DFT results

We ran DFT (PBEsol) on trigonal Al3 As3 In1 Sb1 (space group P3m1) and found that its aggregate shear-wave velocity VS is 2.678 km/s and its θD from elastic constants is 301.4 K.
We ran DFT (PBEsol) on orthorhombic B2 Cu1 Zr2 (space group Cmmm) and found that its bulk modulus K is 170 GPa.
We ran WC on tetragonal Ag1 Ga1 Pt2 (space group I4/mmm) and found that its E_form is -0.35 eV atom⁻¹.
We ran HSE06 hybrid DFT on tetragonal ordered Hf2.5Zr0.5As4 (space group I-4) and found that its volume per atom is 19.0 Å³/atom.
When monoclinic Ba2 Ge1 O6 Pb1 (space group P21) is calculated with DFT (PBEsol), the calculated minimum direct band gap is 1.801 eV.
When monoclinic Al6 Mo1 Ti4 W1 (space group C2/m) (uniaxial [010] strain of +1.6%) is calculated with DFT (PBEsol), the lowest zone-centre optic mode frequency (negative when imaginary) is 122.5 cm-1.
When triclinic Al2 Se1 Te3 Zn1 (space group P1) (uniaxial [001] strain of -0.75%) is calculated with r2SCAN meta-GGA, the volume per atom is 29.2 Å³/atom.
When hexagonal La2 Ni1 Sb2 Zn1 (space group P-6m2) is calculated with DFT (PBEsol), the electronic DOS in a window of about ±0.2 eV centered on the Fermi energy is 0.800 states/eV per atom, the modulus of rigidity (Hill average) is 37.90 GPa, the Young's modulus (Voigt–Reuss–Hill average) is 97.98 GPa, the second-order elastic constant C11 is 139.6 GPa, the second-order elastic constant C12 is 81.66 GPa and the second-order elastic constant C13 is 48.87 GPa.
We ran rVV10 on HfZrSe2Te2 (space group P-3m1) (+1% biaxial strain in the (0001) plane, other dimensions held) and found that its electronic DOS in a window of about ±0.2 eV centered on the Fermi energy is 0.259 states/eV per atom, its total energy per atom referenced to zero strain is 1.881 meV/atom and its mean biaxial stress (tension positive) is 1.056 GPa.
We ran PET-MAD-S 1.6 (machine-learned potential) on RuPSe (space group P21/c) (at 12 GPa) and found that its lowest zone-centre optic mode frequency (negative when imaginary) is 134.8 cm-1.
When triclinic Bi1 Br5 Cl1 In1 Rb2 (space group P1) is calculated with DFT (PBEsol), the volume per atom is 38.0 Å³/atom.
When tetragonal Ni2 Si2 Zr1 (space group I4/mmm) ((001) plane strained biaxially by +2.4%) is calculated with HSE06 hybrid DFT (remark: without LO-TO splitting), the ω_max(Γ) is 476 cm-1.
When orthorhombic Al2 In2 N1 P3 (space group Pmm2) is calculated with PET-OMAD-S (machine-learned potential) (remark: without LO-TO splitting), the ω_max(Γ) is 627 cm-1.
When rhombohedral Sb1 Sc2 Se1 (space group R3m) is calculated with PET-MAD-S 1.6 (machine-learned potential), the E_form is -1.37 eV atom⁻¹.
When orthorhombic Hg4 Mg1 Se1 Te4 (space group Imm2) (at 1 GPa) is calculated with GAM, the calculated band-gap energy is 0.00 eV.
We ran PET-OMat-S (machine-learned potential) on orthorhombic Hf1 Nb1 Si1 (space group Ima2) and found that its E_form is -0.66 eV atom⁻¹.
We ran PET-MAD-S 1.6 (machine-learned potential) on CaMg5As4 (space group P-3m1) and found that its bulk modulus K is 54 GPa.
When Zn3Al (space group C2/m) (+2% biaxial strain in the (010) plane, other dimensions held) is calculated with DFT (PBEsol), the lowest zone-centre optic mode frequency (negative when imaginary) is 73.86 cm-1.
We ran HSE06 hybrid DFT on Rh2PtNiAl4 (space group R-3m) and found that its electronic DOS in a window of about ±0.2 eV centered on the Fermi energy is 0.447 states/eV per atom.
We ran r2SCAN meta-GGA on CuGaSeTe (space group Cc) (remark: without LO-TO splitting) and found that its ω_max(Γ) is 233 cm-1.
When monoclinic Br2 H3 I1 Te3 Th3 (space group Cm) (with the lattice vectors of Th3Se3H3IBr2) is calculated with HSE06+D3(BJ), the lowest zone-centre optic mode frequency (negative when imaginary) is 56.15 cm-1.
When HfPt2In (space group P4/mmm) is calculated with HSE06 hybrid DFT, the volume per atom is 18.4 Å³/atom.
When trigonal Ga1 In1 La1 (space group P3m1) is calculated with PET-MAD-S 1.6 (machine-learned potential), the E_form is -0.74 eV atom⁻¹.
When KO2Cl (space group Cmcm) is calculated with r2SCAN meta-GGA, the lattice constant a is 6.148 angstrom, the unit cell dimension b is 6.331 angstrom, the c is 7.338 angstrom, the calculated density is 2.478 g/cc and the ⟨dNN⟩ is 1.881 angstrom. In the lab, it shows a = 6.145, b = 6.38, c = 7.375 Å (293 K, diffraction, on the paper's own axes).
When trigonal Al3 Ga3 S3 Se1 Te2 (space group P31m) is calculated with optB88-vdW, the volume per atom is 25.7 Å³/atom.
We ran HISS on hexagonal Se1 Ti2 (space group P63/mmc) and found that its volume per atom is 17.0 Å³/atom. Experimentally, Se1 Ti2 (Pnnm) has a volume of 16.46 Å³/atom (diffraction).
We ran DFT-LDA on tetragonal Ag2 Al1 B1 S4 (space group I-4) (ε_biax = +1.5% in the (001) plane, all other strains zero) and found that its calculated band-gap energy is 1.71 eV.
When triclinic F4 N2 Ta1 (space group P-1) (uniaxial [001] strain of +3%) is calculated with MVS, the calculated band-gap energy is 0.00 eV.
We ran TM on rhombohedral Cu5 Ir1 (space group R32) and found that its electronic DOS in a window of about ±0.2 eV centered on the Fermi energy is 0.479 states/eV per atom.
We ran DFT-LDA on rhombohedral Ge2 N8 Si1 Sn3 (space group R3m) and found that its electron effective mass m* is 0.22 m_0.
When trigonal Be1 H1 Sb1 Sr1 (space group P3m1) is calculated with GW (G0W0 from r2SCAN), the calculated band-gap energy is 2.24 eV.
We ran MACE-MPA-0 (machine-learned potential) on orthorhombic Ir1 Mo1 Nb1 Ru1 (space group Pmmm) and found that its E_form is -0.21 eV atom⁻¹.